With HSE06+D3, we obtain for ordered Cd0.5Zn0.5SnSb2 [I-4, tetragonal] a net magnetization of 0.00 μB/atom. When InSe (R3m) is measured, the thermal conductivity is 0.76 W/(m K) (along c, 295 K, time-domain thermoreflectance). When InSe (γ, R3m) is measured, the thermal conductivity is 10.42 W/(m K) (in the basal plane). Calculations on β-indium(II) selenide [P6_3/mmc, hexagonal] with r²SCAN+rVV10 yield an aa component of the lattice thermal conductivity tensor at 300 K (BTE with r2SCAN force constants) of 12.03 W/(m K), a phonon thermal conductivity along b at 300 K from r²SCAN Boltzmann transport calculations of 12.03 W/(m K), a lattice thermal conductivity along [001] at 300 K obtained by solving the BTE with r2SCAN force constants of 1.68 W/(m K), a phonon mean free path at 50% cumulative lattice thermal conductivity at 300 K (BTE, r2SCAN) of 98.9 nm, a κL (avg., isotopically pure, 300 K, r2SCAN-BTE) of 8.75 W/(m K) and a four-phonon scattering fraction for heat-carrying modes at 300 K from the Boltzmann transport equation with r2SCAN of 16.7 %.